Computed values

Compound  Space group  System  experimental value  Theory  Remark  Result
SrCu2SiS4  I-42m  Sb substituting for Si, 1 in 4  undoped SrCu2SiS4 (trigonal): band gap = 3.04 eV  SOGGA  -  computed largest energy gap near the Fermi level 0.860 eV; computed E_LUMO − E_HOMO 0.000 eV
Al6N5P  P31m  carbon replacing phosphorus (C_P), 1 in 6  -  GAM  -  computed largest energy gap near the Fermi level 3.151 eV; computed E_LUMO − E_HOMO 0.222 eV
La2PoH4  R-3m  -  -  BEEF-vdW  -  computed largest energy gap near the Fermi level 1.598 eV; computed E_LUMO − E_HOMO 1.598 eV
NiPbF6  R-3  Sn substituting for Pb, 1 in 4  -  PBEsol  -  computed largest energy gap near the Fermi level 0.294 eV; computed E_LUMO − E_HOMO 0.294 eV
AlVLa3S7  P63  -  -  HSE06  not the ground state  computed largest energy gap near the Fermi level 1.965 eV; computed E_LUMO − E_HOMO 1.965 eV; largest atomic spin magnetic moment 2.517 μ_B
MnPbNa2Cl6  R3  -  -  r2SCAN+rVV10  -  computed largest energy gap near the Fermi level 3.260 eV; computed E_LUMO − E_HOMO 3.260 eV
BiSb3S6  P21/m  Zn substituting for Sb (site 1 of 3), 1 in 12  -  HSE06  -  computed largest energy gap near the Fermi level 1.421 eV; computed E_LUMO − E_HOMO 0.000 eV
VZr2NaF11  C2/m  molybdenum replacing vanadium (Mo_V), 1 in 4  -  HSE06  -  computed largest energy gap near the Fermi level 1.251 eV; computed E_LUMO − E_HOMO 1.251 eV; net μ_spin per cell 11 μ_B; largest atomic spin magnetic moment 2.460 μ_B
GaIn5P6  Cm  -  -  HISS  -  computed largest energy gap near the Fermi level 1.811 eV; computed E_LUMO − E_HOMO 1.811 eV
Zn2CdMgSe4  P3m1  neutral antisite cadmium on the magnesium sublattice (Cd_Mg), 32-atom cell  -  PBEsol  -  computed largest energy gap near the Fermi level 0.956 eV; computed E_LUMO − E_HOMO 0.956 eV
Cu3Na2Ge4O12  P-1  silicon replacing germanium (Si_Ge) (5-fold site), 1 in 8  -  HSE06  not the ground state; doubtful: the cells may differ in a second way, such as a distortion that only some of them made, so their differences needn't come from the stated change  computed largest energy gap near the Fermi level 3.602 eV; computed E_LUMO − E_HOMO 3.602 eV
BiMg2PO6  Cmcm  selenium replacing oxygen (Se_O) (4-fold site), 1 in 24  -  HSE06  -  computed largest energy gap near the Fermi level 3.882 eV; computed E_LUMO − E_HOMO 3.882 eV
BiLuO3  R3c  -  -  SCAN0  -  computed largest energy gap near the Fermi level 5.303 eV; computed E_LUMO − E_HOMO 5.303 eV
CaAl2Te4  Cccm  Bi substituting for Te (site 2 of 2), 1 in 16  -  HISS  doubtful  computed largest energy gap near the Fermi level 0.960 eV
BeNa2GeSe4  I-4  -  -  DD-r2SCANH  -  computed largest energy gap near the Fermi level 3.536 eV; computed E_LUMO − E_HOMO 3.536 eV
ZB gallium arsenide  -  copper replacing gallium (Cu_Ga), 1 in 16  undoped GaAs (cubic, F-43m): band gap = 1.42 eV (direct)  r2SCAN+D3(BJ)-ATM  doubtful: the moment doesn't fit the electron count, so bands are partly filled on this k-mesh  computed largest energy gap near the Fermi level 0.878 eV; computed E_LUMO − E_HOMO 0.000 eV
ordered PbSe0.6Te0.4  Immm  neutral vacant lead site (Vac_Pb) (site 1 of 3), 30-atom cell  -  HSE06  -  computed largest energy gap near the Fermi level 0.957 eV; computed E_LUMO − E_HOMO 0.000 eV
CoAl2TeO8  Cmmm  neutral O vacancy (next to 2 Al and 1 Te), 24-atom cell  -  HSE06  -  computed largest energy gap near the Fermi level 2.112 eV; computed E_LUMO − E_HOMO 2.112 eV; net μ_spin per cell 4 μ_B; largest atomic spin magnetic moment 1.767 μ_B
BiSrO3  R3  neutral vacant strontium site (Vac_Sr) (site 2 of 2), 30-atom cell  -  DD-r2SCANH  doubtful: the moment doesn't fit the electron count, so bands are partly filled on this k-mesh  computed largest energy gap near the Fermi level 1.184 eV; computed E_LUMO − E_HOMO 0.000 eV; net μ_spin per cell 1 μ_B; largest atomic spin magnetic moment 0.152 μ_B
PbAgBr3  Pm  neutral vacant bromine site (Vac_Br) (site 1 of 3), 35-atom cell  -  HSE06  -  computed largest energy gap near the Fermi level 1.754 eV; computed E_LUMO − E_HOMO 1.122 eV; net μ_spin per cell 1 μ_B; largest atomic spin magnetic moment 0.195 μ_B
Al5P2AsSb2  Imm2  -  -  r2SCAN  -  computed largest energy gap near the Fermi level 1.041 eV; computed E_LUMO − E_HOMO 1.041 eV
chalcopyrite copper gallium diselenide  -  molybdenum replacing gallium (Mo_Ga), 1 in 8  undoped CuGaSe2 (chalcopyrite, I-42d): band gap = 1.63 eV (298 K, one of two listed values)  HSE06  -  computed largest energy gap near the Fermi level 0.940 eV; computed E_LUMO − E_HOMO 0.940 eV; net μ_spin per cell 1 μ_B; largest atomic spin magnetic moment 0.838 μ_B
LiLa2FeO6  R-3  Pt substituting for Fe, 1 in 4  -  HSE06  not the ground state; doubtful  computed largest energy gap near the Fermi level 1.109 eV
Mg3Cd3S2Se4  Cm  -  -  r2SCAN+D3(BJ)  -  computed largest energy gap near the Fermi level 2.211 eV; computed E_LUMO − E_HOMO 2.211 eV
B2CS  I-42d  indium replacing boron (In_B), 1 in 32  -  HSE06  -  computed largest energy gap near the Fermi level 2.031 eV; computed E_LUMO − E_HOMO 2.031 eV
Cd3Zn5S6Te2  P3m1  P substituting for S (site 2 of 6), 1 in 18  -  r2SCAN+D4  -  computed largest energy gap near the Fermi level 0.961 eV; computed E_LUMO − E_HOMO 0.000 eV
CaAl2O4 (monocalcium aluminate)  P21/m  bromine replacing oxygen (Br_O) (site 3 of 4), 1 in 16  -  RS-DDH  -  computed largest energy gap near the Fermi level 5.053 eV; computed E_LUMO − E_HOMO 2.438 eV; net μ_spin per cell 1 μ_B; largest atomic spin magnetic moment 0.108 μ_B
SbSeCl  -  Br substituting for Cl in a sheet, 1 in 12  -  HSE06  -  computed largest energy gap near the Fermi level 1.928 eV; computed E_LUMO − E_HOMO 1.928 eV
Au4Tl2S3  Pmmn  -  Au4Tl2S3 (phase not stated): band gap = 1.63 eV (direct)  GW (G₀W₀@r2SCAN)  -  computed largest energy gap near the Fermi level 1.469 eV; computed E_LUMO − E_HOMO 1.469 eV
AlCuSSe  Cc  zinc replacing aluminum (Zn_Al), 1 in 10  -  HSE06  -  computed largest energy gap near the Fermi level 2.586 eV; computed E_LUMO − E_HOMO 0.000 eV
SiO2 (silica)  P1  niobium replacing silicon (Nb_Si) (site 2 of 4), 5% Nb  undoped SiO2 (amorphous, fused silica): band gap = 9.0 eV (298 K)  HSE06  -  computed largest energy gap near the Fermi level 3.943 eV; computed E_LUMO − E_HOMO 2.756 eV; net μ_spin per cell 1 μ_B
TiSnO3  P-1  -  TiSnO3 (R-3): band gap = 1.82 eV (powder, diffuse reflectance)  r2SCAN  -  computed largest energy gap near the Fermi level 1.252 eV; computed E_LUMO − E_HOMO 1.252 eV